crystal, space group, measured, functional, remark, highest optical phonon frequency at Γ [cm⁻¹]
alpha-nitrogen, Pa-3, highest zone-centre phonon 2328 cm⁻¹ (Raman), rev-vdW-DF2, without LO-TO splitting, 2325
triclinic Br1 I1 Nb1 Se2, P-1, -, HSE06+D3(BJ), without LO-TO splitting, 359